Computed values

DFT (PBEsol) gives Mo1 N2 Ti3 (Imm2, #44) a volume of 12.2 Å^3/atom. PET-MAD-S 1.6 (machine-learned potential) gives Mo1 O6 W1 (P4/mmm, #123) (at 2.5 gigapascals) a volume of 13.5 Å^3/atom. LAK predicts that WO3 (tungsten trioxide) (Pm-3m, #221) (biaxial ε_∥ = +3%, (001) plane) has a volume of 14.7 Å^3/atom. As measured, unstrained WO3 (P21/c) has a volume of 13.22 Å³/atom (diffraction). PBE+U gives Cs2 F12 Fe3 Hf1 (C2/m, #12) a volume of 18.2 Å^3/atom. r2SCAN+D3(BJ) gives Mo1 S2 Se2 W1 (P-6m2, #187) a volume of 19.2 Å^3/atom. rev-vdW-DF2 predicts that As1 B1 Ga1 P1 (R3m, #160) (+1.5% uniaxial strain parallel to [1-100]) has a volume of 17.3 Å^3/atom. DFT (PBEsol) gives cubic barium titanate a volume of 12.5 Å^3/atom. Experimentally, it has a volume of 12.89 Å³/atom (diffraction). DFT (PBEsol) gives Hf1 Si4 Ti2 Zr1 (Pmmm, #47) a volume of 15.7 Å^3/atom. r2SCAN meta-GGA gives HfTi3N4 (Pm-3m) a volume of 10.1 Å^3/atom. DFT (PBEsol) predicts that Ge1 Pb6 Sn1 (P-42m, #111) (at 6 gigapascals) has a volume of 33.2 Å^3/atom. PET-OMat-S (machine-learned potential) predicts that O6 S1 W1 (P4mm, #99) (remark: doubtful: it relaxed to a cell whose proportions differ from the given one's by over 8%) has a volume of 12.3 Å^3/atom. DFT (PBE) predicts that Dy1 Ge2 Ni1 (Immm, #71) has a volume of 17.7 Å^3/atom. Experiment gives Dy1 Ge2 Ni1 (Immm) a volume of 18.22 Å³/atom (293 K, diffraction). LAK predicts that Ag1 Al1 Nb12 Pt2 (P2/m, #10) has a volume of 18.4 Å^3/atom. DFT (PBEsol) predicts that Co1 O2 Zn1 (P3m1, #156) (biaxial ε_∥ = +2.4%, (0001) plane) has a volume of 11.7 Å^3/atom. DFT (PBEsol) gives TaMo2CrN4 (P3m1) (remark: doubtful) a volume of 9.6 Å^3/atom. DFT (PBEsol) predicts that CuPt-ordered AlGaAs2 has a volume of 23.0 Å^3/atom.